Computed values

Ruddlesden-Popper Sr<sub>2</sub>TiO<sub>4</sub> (space group I4/mmm), at a pressure of 5 GPa
functional: HSE06
theoretical band gap E<sub>g</sub>: 3.52 eV
experimental value: Sr2TiO4 (I4/mmm) at ambient pressure: band gap 3.52 eV (powder, 295 K, diffuse reflectance)

Rb<sub>3</sub>Ge<sub>3</sub>Br<sub>2</sub>ClI<sub>6</sub> (space group Cm), +1.5% equibiaxial strain in (001), other strain components zero
functional: PBEsol
theoretical band gap E<sub>g</sub>: 0.59 eV

ordered Zr<sub>0.5</sub>Ti<sub>0.5</sub>Si<sub>2</sub> (space group Amm2), at a pressure of 4 GPa
functional: PBEsol
theoretical band gap E<sub>g</sub>: 0.00 eV

PbSiC<sub>2</sub> (space group P3m1)
functional: PW91
theoretical band gap E<sub>g</sub>: 0.37 eV

ordered Sn<sub>0.5</sub>Si<sub>0.5</sub>O<sub>2</sub> (space group P2<sub>1</sub>), fixed GeSiO<sub>4</sub> cell
functional: HSE06@PBE
theoretical band gap E<sub>g</sub>: 4.25 eV

ZrSi<sub>2</sub>O<sub>6</sub> (space group C222), under uniaxial strain of -1% in the [010] direction
functional: PBEsol
theoretical band gap E<sub>g</sub>: 5.07 eV

AlBNP (space group P-6m2)
functional: SCAN
theoretical band gap E<sub>g</sub>: 0.77 eV

GaAl2As3 (space group P3m1)
functional: r2SCAN+D3(BJ)-ATM
theoretical band gap E<sub>g</sub>: 1.67 eV

Ba<sub>2</sub>TiSnO<sub>6</sub> (space group P4/mmm), +1% equibiaxial strain in (001), other strain components zero
functional: HSE06
remark: doubtful: the step to a band edge, which was taken from another method's bands, may not hold here
theoretical band gap E<sub>g</sub>: 3.18 eV

PbTe (space group P63/mmc)
functional: GW (G0W0 from PBE)
remark: doubtful: the step to a band edge, which was taken from another method's bands, may not hold here
theoretical band gap E<sub>g</sub>: 0.29 eV
experimental value: PbTe (cubic, Fm-3m): band gap 0.31 eV (298 K)

GaAl<sub>5</sub>P<sub>3</sub>As<sub>3</sub> (space group P3m1)
functional: PBEsol
theoretical band gap E<sub>g</sub>: 1.09 eV

Ba2CaWS6 (space group I4/m), +3% biaxial strain in the (100) plane, other dimensions held
functional: vdW-DF2
theoretical band gap E<sub>g</sub>: 0.37 eV